Co$_{3}$Ni$_{2}$Al$_{5}$, (101) thin film, film thickness ~11 Å, {510}-oriented with respect to the parent cubic axes, Cu in place of the outermost Al
functional: r2SCAN
total magnetic moment per atom: 0.24 μB/atom

Fe (I4/mmm), substitutional indium atom ($\mathrm{In_{Fe}}$), 1 of 36 replaced
functional: PBEsol+DMFT
largest persistent d-electron local moment in the paramagnet: 0.936 μB
max. d-shell μ$_{inst}$: 2.032 μB

PdCuZn$_{2}$ (Fm$\bar{3}$m), neutral palladium on the zinc site ($\mathrm{Pd_{Zn}}$), 32 atoms per supercell
functional: HSE06
DOS near E$_{F}$ (about ±0.4 eV): 0.275 states/eV per atom

(10$\bar{1}$1) Ru$_{2}$Rh surface (P$\bar{3}$m1), 9.2 Å thin film
functional: r2SCAN+SOC
DOS near E$_{F}$ (about ±0.2 eV): 1.337 states/eV per atom

Rh$_{3}$Zn (R$\bar{3}$m), gold substitutional on zinc ($\mathrm{Au_{Zn}}$) (site 2 of 2), 1 of 9 replaced
functional: vdW-DF2
remark: doubtful: it includes the strain energy of another functional's geometry
substitution energy: 1.32 eV

ordered In$_{0.125}$Ga$_{0.875}$P$_{0.875}$As$_{0.125}$ (Cm), neutral arsenic on the phosphorus site ($\mathrm{As_{P}}$) (site 3 of 4), 32-site supercell, all Δμ = 0 relative to the elemental phases
functional: r2SCAN+rVV10
remark: doubtful: it includes the strain energy of another functional's geometry
formation energy E$_{f}$: 0.14 eV

arsenopyrite-type IrN$_{2}$, tellurium substitutional on iridium ($\mathrm{Te_{Ir}}$), 1 of 16 replaced
functional: DD-r2SCANH
calculated largest E$_{g}$ near the Fermi energy: 0.355 eV
calculated HOMO-LUMO gap: 0.355 eV
net spin magnetisation per cell: 1 μB
maximum local spin moment: 0.249 μB

MnS$_{2}$, nanosheet
functional: PBEsol+SOC
maximum local spin moment: 2.917 μB
maximum absolute m$_{orb}$ over all atomic sites: 0.002 μB

plumboselite (Pb$_{3}$SeO$_{5}$)
functional: LDA
remark: doubtful: it includes the strain energy of another functional's geometry
formation energy from the elements: -1.37 eV/atom

Ta$_{2}$V$_{3}$Mo (R$\bar{3}$m)
functional: r2SCAN+SOC
average volume per atom: 15.4 Å³/atom

FePtPdNi$_{5}$ (Amm2), gallium substitutional on platinum ($\mathrm{Ga_{Pt}}$), 1 of 4 replaced
functional: r2SCAN
DOS near E$_{F}$ (about ±0.4 eV): 0.856 states/eV per atom
net spin magnetisation per cell: 28.99 μB
maximum local spin moment: 3.306 μB

InGa3P3As (Cm), S substituting for P (site 2 of 4), 1 in 12
functional: r2SCAN+SOC
remark: doubtful: it includes the strain energy of another functional's geometry
substitution energy: 0.63 eV

zinc-blende ScN (F$\bar{4}$3m)
functional: r2SCAN0
average volume per atom: 14.4 Å³/atom
experiment: ScN (Fm-3m): volume 11.39 Å³/atom (diffraction)

Li5NBr2 (Immm)
functional: vdW-DF-C09
calculated largest E$_{g}$ near the Fermi energy: 2.290 eV
calculated HOMO-LUMO gap: 2.290 eV

As$_{2}$Te$_{3}$, neutral arsenic on the tellurium site ($\mathrm{As_{Te}}$) (6-fold site) in a sheet, 35 atoms per supercell
functional: r2SCAN
work function: 5.04 eV

Ca2ScAl2Se6 (C2)
functional: PBEsol
compression modulus: 52 GPa

Al$_{6}$BAs$_{7}$ (R3m), neutral boron monovacancy ($\mathrm{V_{B}}$), 56 atoms per supercell
functional: r2SCAN
maximum host-atom displacement: 0.423 Å

ScRh2NiB (P4/mmm), Ru substituting for Rh, 1 in 12
functional: HSE12
DOS near E$_{F}$ (about ±0.4 eV): 0.214 states/eV per atom

Zr$_{2}$WTi$_{2}$C$_{5}$ (R3m), boron substitutional on carbon ($\mathrm{B_{C}}$) (next to 3 Ti and 3 W), 1 of 20 replaced
functional: SOGGA
DOS near E$_{F}$ (about ±0.4 eV): 0.251 states/eV per atom

Hf4TeS3H4Br4 (R3m)
functional: r2SCAN+D3(BJ)
average volume per atom: 18.7 Å³/atom

Fe2PtNiN (P4/mmm), Cd_Ni, 1 in 6
functional: r2SCAN
DOS near E$_{F}$ (about ±0.4 eV): 0.577 states/eV per atom
spin polarization around the Fermi energy: -64.06 %
net spin magnetisation per cell: 38.55 μB
maximum local spin moment: 2.917 μB

RbNa$_{2}$AuO$_{2}$ (Pnnm)
functional: r2SCAN
calculated largest E$_{g}$ near the Fermi energy: 2.584 eV
calculated HOMO-LUMO gap: 2.584 eV

SiP (R3m), sheet, 1 layer
functional: PBEsol+D3(BJ)
cleavage energy: 0.58 J/m2

(010) Ba$_{2}$CaNbO$_{6}$ surface (C2/m), 11.9 Å thin film
functional: PBEsol
specific surface energy: 0.93 J/m2